Formula & Space group & Case & expt. & Method & Remark & Result \\
\hline
Y2Hf2O7 & C2/m & - & - & r2SCAN & - & calculated band gap 4.90 eV \\
GeSi3 & R3m & (11-20) surface, 7.8 Å film, hydrogen-capped & - & PET-OMat-S (machine-learned potential) & - & surface energy relative to the bulk and H2 molecules 0.113 J/m² \\
ordered Al0.5In0.5Sb & P-4m2 & - & - & WC & doubtful: it includes the strain energy of another functional's geometry & energy of mixing from InSb and AlSb in the F-43m structure 7.716 meV/atom \\
MgO & - & neutral H interstitial, supercell of 54 atoms & - & PBEsol & - & net spin moment of the cell 1 μB; largest spin moment on one atom 0.272 μB \\
LaTi3Si4 & Pm & neutral Si vacancy (site 2 of 4), 32-atom cell & - & LDA & - & density of states within about 0.4 eV of the Fermi level 0.672 states/eV per atom \\
ordered Zn0.75Cd0.25O & P-43m & - & - & LDA & doubtful: the gap is so narrow that the bands may be inverted & hole mass (harmonic mean over directions) 0.154 m_e \\
Ba3CaZr4O12 & P-42m & - & - & LDA & - & mean electron effective mass 0.71 electron masses \\
Sn2Ge2S3Te & Pm & - & - & rev-vdW-DF2 & - & hole mass (harmonic mean over directions) 0.355 m_e \\
Li2Co3NbO8 & P63mc & neutral O vacancy (site 4 of 4), supercell of 28 atoms & - & PBE & - & net spin moment of the cell 7.998 μB; largest spin moment on one atom 2.510 μB \\
monoclinic CoGe & C2/m & (110) surface, 10.7 Å film & - & PBE & - & mean distance to the nearest neighbour 2.359 Å; distance between the film's outermost nuclei 10.15 Å; shortest distance between two atoms 2.304 Å \\
AlGaTeSe & - & two-dimensional (2D) nanosheet & - & PET-OMAD-S (machine-learned potential) & - & energy of mixing from Al2TeSe and Ga2TeSe as such sheets -14.74 meV/atom \\
HfZr2CN2 & Imm2 & - & - & PBE & - & formation energy -1.53 eV per atom \\
ordered W0.5Mo0.5Te2 & Cm & - & - & PBE+D3(BJ) & doubtful & mean electron effective mass 0.45 electron masses \\
In2AlSb3 & I-4m2 & (100) surface, 9.1 Å film & - & HSE06@PBE & - & calculated smallest direct gap 1.368 eV \\
ZrSnS2Se2 & P2/m & two-dimensional (2D) nanosheet, 3 ML & - & LDA & - & work function 6.29 eV \\
α-TeI & - & two-dimensional (2D) nanosheet, 1-layer & - & MACE-MPA-0+D3(BJ) (machine-learned potential) & - & cleavage energy 0.30 J/m² \\
orthorhombic tridymite (SiO2) & C2221 & (110) surface, t_film = 13.2 Å & bulk SiO2 (P42/mnm): optical gap 8.75 eV (single crystal, 290 K, optical absorption threshold) & PBE & - & calculated smallest direct gap 1.595 eV \\
ordered W0.5Mo0.5 & Cmmm & neutral Mo vacancy, 32-atom simulation cell, Mo-rich chemical potentials & - & SevenNet-0 (machine-learned potential) & - & formation energy 2.71 eV \\
LaB6(111) surface & Pm-3m & t_film = 7.2 Å & - & PW91 & doubtful & density of states within about 0.2 eV of the Fermi level 0.105 states/eV per atom \\
PbSnSSe(11-20) surface & R3m & t_film = 4.3 Å & - & HSE06@PBE & - & ionization potential 5.14 eV \\
ordered Sn0.2Si0.8 & C2 & - & - & PET-OMAD-S (machine-learned potential) & - & volume 22.4 Å³ per atom \\
thortveitite-type In2Ge2O7(110) surface & - & t_film = 16.0 Å & - & PBE & - & mean distance to the nearest neighbour 1.843 Å; distance between the film's outermost nuclei 15.28 Å; shortest distance between two atoms 1.738 Å \\
WMoGe2Si2(110) surface & P4mm & t_film = 9.3 Å & - & PBEsol & - & calculated band gap 0.00 eV \\
Gd2O2Se(10-11) surface & P-3m1 & t_film = 12.0 Å & - & PBEsol & - & electron affinity 1.86 eV \\
GeSb2Te4 & - & two-dimensional (2D) nanosheet & - & r2SCAN & doubtful & electron affinity 4.71 eV \\
ordered PtGe0.5Si0.5(100) surface & Pmn21 & t_film = 3.7 Å & - & MACE-MPA-0 (machine-learned potential) & - & surface energy 0.86 J/m² \\
LiMn2InTe4 & I-42m & neutral Mn vacancy, supercell of 32 atoms & - & r2SCAN & - & mean outward shift of the defect site's first shell of neighbours -0.061 Å; largest shift of a host atom 0.115 Å \\
BiSeI & Pnma & (010) surface, 8.4 Å film & BiSeI (Pnma): electron affinity 4.1 eV (film, UPS ionisation energy minus the measured optical gap) & PBE+D3(BJ) & - & electron affinity 3.82 eV \\
BiSbS3 & - & two-dimensional (2D) nanosheet & - & SevenNet-0 (machine-learned potential) & - & formation energy -0.29 eV per atom \\
GeSb2Se2Te2 & R3m & two-dimensional (2D) nanosheet, 1-layer & - & rev-vdW-DF2 & - & formation energy -0.11 eV per atom \\
W4GaS8(001) surface & F-43m & t_film = 14.7 Å & - & PBEsol & doubtful: it includes the strain energy of another functional's geometry & surface energy 0.64 J/m² \\
TaNbSi & - & film, in (11-20) orientation,, about 8 Å thick, with carbon in place of the outermost silicon & - & PBE & - & density of states within about 0.2 eV of the Fermi level 0.832 states/eV per atom \\